Simulation summary

Compound & Space group & measured & Theory & Result \\
\hline
H4NBr & P-43m & H4NBr (solid, Pm-3m): Debye temperature = 177 K (from elastic constants) & r2SCAN+rVV10 & Poisson's ratio (Hill average) 0.265; longitudinal speed of sound in a polycrystal 4.069 km/s; transverse speed of sound in a polycrystal 2.300 km/s; elastic Debye temperature 347.9 K \\
Cd3ZnSe4 & P-43m & - & r²SCAN & Poisson's ratio (Hill average) 0.352; longitudinal speed of sound in a polycrystal 3.790 km/s; transverse speed of sound in a polycrystal 1.810 km/s; elastic Debye temperature 201.8 K \\
gamma-Si3N4 & Fd-3m & Poisson's ratio = 0.28 (γ, 298 K), hardness = 35.3 GPa (cubic spinel (c-Si3N4, γ)), longitudinal speed of sound = 12.55 km/s (cubic spinel (gamma), ceramic, Brillouin scattering), transverse speed of sound = 7.84 km/s (cubic spinel (gamma), ceramic, Brillouin scattering); Si3N4 (phase not stated): Debye temperature = 1248 K & GGA-PBE & Poisson's ratio (Hill average) 0.171; Vickers hardness (empirical estimate) 37.41 GPa; longitudinal speed of sound in a polycrystal 12.58 km/s; transverse speed of sound in a polycrystal 7.927 km/s; elastic Debye temperature 1276 K \\
NaCl-type SnS & - & SnS (Pnma): Poisson's ratio = 0.251 (polycrystal, 97% dense, ultrasonic longitudinal and transverse speeds), longitudinal speed of sound = 3715 m/s (ultrasonic pulse echo), transverse speed of sound = 1701 m/s (ultrasonic pulse echo); SnS (phase not stated): Debye temperature = 270 K (80 K) & r2SCAN+SOC & Poisson's ratio (Hill average) 0.261; longitudinal speed of sound in a polycrystal 4.497 km/s; transverse speed of sound in a polycrystal 2.556 km/s; elastic Debye temperature 291.5 K \\